Simulation summary

| crystal | space group | functional | volume per atom [Å^3/atom] | measured |
|---|---|---|---|---|
| CsLaS₂O₈ | #164 | MACE-MPA-0 (machine-learned potential) | 20.7 | CsLaS2O8 (P21/c): volume 15.53 Å³/atom (diffraction) |